| crystal | space group | case | method | remark | result | experimental value |
|---|---|---|---|---|---|---|
| (100)-oriented Sr2OTe surface | Cmcm | film thickness 10.6 Å | r²SCAN | - | ionization energy 3.68 eV | - |
| PdMn2Hf3 | P4/mmm | - | GGA-PBEsol | - | density of states within about 0.2 eV of the Fermi level 0.543 states/eV per atom | - |
| Mg3Cd5Te8 | Pm | Bi substituting for Te (site 4 of 8), 1 in 16 | HSE | - | calculated widest gap near the Fermi level 0.951 eV; calculated gap between filled and empty levels 0.000 eV; net spin moment of the cell 1 μB; largest spin moment on one atom 0.320 μB | - |
| SnYCsCl6 | P312 | - | r²SCAN | doubtful | hole mass (harmonic mean over directions) 6.535 m_e | - |
| MgAu8Al2 | C2/m | (110) surface, 7.7 Å film | HSEsol | - | work function 4.94 eV | - |
| Y2Fe3Al | R-3m | Hf substituting for Y, 1 in 8 | GGA-PBEsol | - | lattice constant a 5.104 Å; lattice constant c 12.53 Å; mean distance from the doped site to its 16 nearest neighbours 2.983 Å; change in volume per atom -1.644 % | - |
| orthorhombic CdP2 | - | boron substituting for phosphorus (site 2 of 2), substituted fraction x = 1/16 | RS-DDH | - | calculated widest gap near the Fermi level 1.014 eV; calculated gap between filled and empty levels 1.014 eV | undoped CdP2 (phase not stated): band gap = 1.93 eV (approximate) |
| zinc-blende BePo | - | - | HSE | - | calculated band gap 2.19 eV | - |
| (11-20)-oriented VBaF6 surface | R-3m | film thickness 11.1 Å | r2SCAN+rVV10 | - | net magnetic moment 0.12 μB/atom | - |
| In2FeTi6 | P-62m | - | LAK | - | density of states within about 0.4 eV of the Fermi level 1.024 states/eV per atom | - |
| (100)-oriented ordered Mg0.4Cd0.6Te surface | Imm2 | film thickness 9.2 Å | WC | - | ionization energy 5.45 eV | - |
| Cu5Ta | P4/mmm | - | r²SCAN | - | volume 12.6 Å³/atom | - |
| Ta6BaO16 | Amm2 | sulfur substituting for oxygen (site 4 of 10), substituted fraction x = 1/32 | HSE | - | lattice constant a 3.870 Å; lattice constant b 10.57 Å; lattice constant c 15.21 Å; mean distance from the doped site to its 2 nearest neighbours 2.353 Å; change in volume per atom 3.399 % | - |
| AlB2-type WB2 | - | - | GGA-PBEsol | - | bulk modulus 341 GPa | WB2 (P63/mmc): bulk modulus = 349 GPa (powder, ultrasonic) |
| Rh2MnZr | P4/mmm | neutral rhodium-site vacancy, 32-atom supercell, referenced to the pure elements | GGA-PBEsol | not the ground state | formation energy 2.22 eV | - |
| ZrVRh6 | P4/mmm | - | HISS | - | density of states within about 0.4 eV of the Fermi level 0.442 states/eV per atom | - |